[GGA-PBEsol] Ba3In2WO9 in P-3m1: energy of formation = -2.42 eV/atom
[GGA-PBEsol] tetragonal Ga4AlAs5 in I-4: volume = 22.7 Å³/atom
[GGA-PBEsol] rhombohedral Ti2Co3Cu in R-3m: elastic constant C13 = 122.3 GPa, elastic constant C33 = 278.9 GPa, elastic constant C44 = 88.13 GPa, largest spin moment on one atom = 0.527 μB, Poisson's ratio (Hill average) = 0.295, longitudinal speed of sound in a polycrystal = 6.393 km/s
[HISS] orthorhombic CdMnTe2 in Pmm2, constrained to the CdZnTe2 lattice: largest spin moment on one atom = 4.679 μB
[r2SCAN meta-GGA] orthorhombic CsRbO2 in Imm2 (remark: without LO-TO splitting): top optical phonon = 827 cm-1
[mBEEF] trigonal nickel diselenide in P-3m1, +1.2% (0001) biaxial strain: density of states within about 0.2 eV of the Fermi level = 0.439 states/eV per atom, mean Fermi velocity = 4.749 10⁵ m/s
[HISS] tetragonal Ti5Ni3 in P4/mmm: density of states within about 0.2 eV of the Fermi level = 0.524 states/eV per atom
[HSE06 hybrid DFT] AgNaCu2Se2 in P-3m1 (remark: doubtful): computed smallest direct gap = 0.643 eV
[HISS] monoclinic MgCu2SiSeTe3 in Cm, +1.5% (001) biaxial strain: computed smallest direct gap = 2.049 eV, energy relative to the unstrained cell = 2.490 meV/atom, mean in-plane stress, positive in tension = 0.998 GPa
[GFN1-xTB (tight binding)] rhombohedral Al4PAs2Sb in R3m: volume = 22.4 Å³/atom
[r2SCAN meta-GGA] tetragonal AuCu2SbS4 in I-42m, uniaxially strained by +2% along [001], zero transverse strain: mean distance to the nearest neighbour = 2.353 Å, shortest distance from Au to its first shell of neighbours = 2.509 Å, longest distance from Au to its first shell of neighbours = 2.509 Å
[rev-vdW-DF2] SrRhGe3 in I4mm, at 7.5 GPa: density of states within about 0.2 eV of the Fermi level = 0.327 states/eV per atom
[DFT-LDA] cubic Al3GaTe4 in Pm-3m: bulk modulus = 61 GPa
[MACE-MPA-0 (machine-learned potential)] monoclinic LaHgHfP3 in P21/m: bulk modulus = 66 GPa
[GGA-PBEsol] hexagonal SrPdP in P-6m2: energy of formation = -1.04 eV/atom
[DSH] MgTe in F-43m, +2% uniaxial strain along [110], other dimensions held: computed smallest direct gap = 3.564 eV; vs experimental value: unstrained MgTe (zincblende, F-43m): band gap 3.4 eV (direct, low temperature)
[MACE-MPA-0 (machine-learned potential)] tetragonal CrNi5 in P4/mmm: shear modulus (Hill average) = 94.92 GPa, Young's modulus (Hill average) = 247.8 GPa, elastic constant C11 = 369.6 GPa, elastic constant C12 = 92.09 GPa, elastic constant C13 = 165.8 GPa, elastic constant C33 = 323.2 GPa
[GGA-PBEsol] rhombohedral Mg3Cd4S5Se2 in R3m: volume = 24.8 Å³/atom
[r2SCAN meta-GGA] tetragonal Ni3Zn in P4/mmm: net moment = 0.40 μB/atom
[r2SCAN meta-GGA] orthorhombic PbTi2O5 in Pmmn (remark: doubtful): mean electron mass = 1.48 m_e
[rSCAN] cubic vanadium disilicide in Fm-3m (remark: doubtful: it includes the strain energy of another functional's geometry): energy relative to the P6422 structure = 716.0 meV/atom
[rVV10] monoclinic Y2AsPSe8 in C2: elastic Debye temperature = 178.6 K
[r2SCAN meta-GGA] triclinic MgCu2SiS2TeSe in P1: volume = 21.5 Å³/atom
[PBEsol+D3(BJ)] orthorhombic silver(I) nitrate in P21212: volume = 12.5 Å³/atom; vs experimental value: AgNO3 (Pbca): volume 12.97 Å³/atom (diffraction)